Calculated properties

Task: estimate the revPBE+D3 result for B11 Ba4 F1 O20 [Cmc2_1].
Answer: volume per atom 12 Å³/atom
Experimentally, B11 Ba4 F1 O20 (Cmc21) has a volume of 12.04 Å³/atom (296 K, diffraction).

Task: estimate the BLYP result for niobium [Im-3m].
Answer: volume per atom 19 Å³/atom
As measured, Nb (Im-3m) has a volume of 18.07 Å³/atom (diffraction).

Task: estimate the vdW-DF-cx result for 1T-platinum disulfide.
Answer: volume per atom 18 Å³/atom
In experiments on it, the volume is 18.26 Å³/atom (diffraction).

Task: estimate the LDA result for Nb2CAs MAX phase [P63/mmc].
Answer: volume per atom 14 Å³/atom

Q: What does HSE06+D3 give for Pb1 Pt1 [P6_3/mmc]?
A: The volume per atom is 21 Å³/atom.
In experiments on it, the volume is 21.49 Å³/atom (diffraction).

Q: What does vdW-DF-cx give for uranium monoxide [Fm-3m]?
A: The volume per atom is 14 Å³/atom.
In the lab, UO (Fm-3m) shows a volume of 14.89 Å³/atom (diffraction).

Task: estimate the r²SCAN-L result for V5Ge3 [I4/mcm].
Answer: volume per atom 14 Å³/atom
Measurements on V5Ge3 (P63/mcm) find a volume of 14.23 Å³/atom (diffraction).

Q: What does r²SCAN give for Co2SiO4 [Pnma]?
A: The volume per atom is 10 Å³/atom.
As measured, Co2SiO4 (Pnma) has a volume of 10.56 Å³/atom (diffraction).

Q: What does revTPSS give for Nb2 S11 Tl4 [P-1]?
A: The volume per atom is 26 Å³/atom.
Experimentally, it has a volume of 25.44 Å³/atom (diffraction).

Q: What does r²SCANh give for lithium zinc phosphide [F-43m]?
A: The volume per atom is 15 Å³/atom.
When LiZnP (F-43m) is measured, the volume is 16.08 Å³/atom (diffraction).

Task: estimate the vdW-DF2 result for AlB2-type erbium disilicide.
Answer: volume per atom 20 Å³/atom

Q: What does HSEsol give for chalcopyrite silver aluminum selenide?
A: The volume per atom is 24 Å³/atom.
Experimentally, it has a volume of 23.83 Å³/atom (diffraction).

Q: What does r²SCAN+rVV10 give for Cs2Ba3(P2O7)2 [P212121]?
A: The volume per atom is 17 Å³/atom.
As measured, Cs2Ba3(P2O7)2 (P212121) has a volume of 17.60 Å³/atom (296 K, diffraction).

Q: What does PBEsol give for face-centered cubic nickel?
A: The volume per atom is 10 Å³/atom.
Experiment gives it a volume of 10.94 Å³/atom (293 K, diffraction).

Q: What does HSEsol give for O'3-NaNiO2 [C2/m]?
A: The volume per atom is 9 Å³/atom.
When it is measured, the volume is 9.98 Å³/atom (diffraction).

Task: estimate the AFQMC result for rock salt potassium chloride (based on the r²SCAN-rVV10 crystal structure) (remark: in a supercell of 8 atoms, carried to the infinite crystal by the RPA).
Answer: volume per atom 30 Å³/atom
Measurements on it find a volume of 30.94 Å³/atom (diffraction).

Task: estimate the r²SCAN result for Bi6 Cu3 I1 S10 [Pnma].
Answer: volume per atom 24 Å³/atom
Experimentally, it has a volume of 23.98 Å³/atom (296 K, diffraction).

Q: What does HSEsol give for Pb2 Pd1 [I4/mcm]?
A: The volume per atom is 23 Å³/atom.
Experiment gives it a volume of 22.95 Å³/atom (diffraction).

Task: estimate the LDA result for ilmenite magnesium titanate.
Answer: volume per atom 10 Å³/atom
Experiment gives it a volume of 10.26 Å³/atom (diffraction).

Task: estimate the BLYP result for Ga4 Se7 Sn1 [Pc].
Answer: volume per atom 31 Å³/atom
In the lab, it shows a volume of 26.25 Å³/atom (293 K, diffraction).

Task: estimate the MS2 result for B12 Ga3 I1 K3 S12 Sm1 [P6_322].
Answer: volume per atom 21 Å³/atom
Measurements on B12 Ga3 I1 K3 S12 Sm1 (P6322) find a volume of 21.05 Å³/atom (293 K, diffraction).

Q: What does HSEsol give for FeSi-type PdGa?
A: The volume per atom is 14 Å³/atom.
In the lab, it shows a volume of 14.68 Å³/atom (295 K, diffraction).

Q: What does revPBE+D3 give for spinel manganese ferrite [Fd-3m] (remark: D3 may have made this false)?
A: The volume per atom is 11 Å³/atom.
In the lab, it shows a volume of 10.96 Å³/atom (diffraction).

Q: What does RPBE give for gamma-Ag2WO4 [Fd-3m]?
A: The volume per atom is 16 Å³/atom.